- kyanite (Al2O5Si) [P-1], at 4.5 GPa: HSEsol theoretical direct gap Eg,dir 7.997 eV [experimental value: Al2O5Si (kyanite, P-1) at ambient pressure: band gap 9.4 eV (300 K, normal-incidence specular reflectance)]
- ordered Hf0.25Zr0.25Ti0.5Se2 [Pmm2], [100]–[010] shear strain: +5.4%: HSEsol theoretical direct gap Eg,dir 0.629 eV
- ordered Hf0.25Zr0.75O2 [Amm2], -3% biaxial strain parallel to (001): HSE06@PBE theoretical direct gap Eg,dir 6.487 eV
- Be3CdO4 [Pm], +1.5% biaxial strain parallel to (001): HSE06@PBE theoretical direct gap Eg,dir 3.476 eV
- HfO2 [P42/nmc], under uniaxial strain of +1.2% in the [001] direction: HSE06@PBE theoretical direct gap Eg,dir 6.529 eV [experimental value: unstrained HfO2 (monoclinic, P21/c): smallest direct gap 5.61 eV (powder, 300 K, diffuse reflectance)]
- hexagonal Li3Sb [P63/mmc], constrained to the Li3Bi lattice: PBEsol+D3 theoretical direct gap Eg,dir 1.777 eV [experimental value: Li3Sb (Fm-3m): smallest direct gap 3.1 eV (film, optical)]
- CdZnIn4O8 [F-43m]: HSE06@PBE theoretical direct gap Eg,dir 2.640 eV
- Y2PbTiO6 [R32]: r2SCAN theoretical direct gap Eg,dir 1.878 eV